Calculated properties

1. orthoenstatite-type magnesium metagermanate: PBEsol volume 11.3 Å³/atom; vs experiment: MgGeO3 (C2/c): volume = 10.88 Å³/atom (293 K, diffraction)
2. NbWS3Se (P3m1): HSE06+D3(BJ) calculated band gap 0.00 eV
3. YAgPo2 (P4/mmm): LDA calculated band gap 0.00 eV
4. Sn2MgCaP4 (I-4): HSE06 calculated band gap 2.00 eV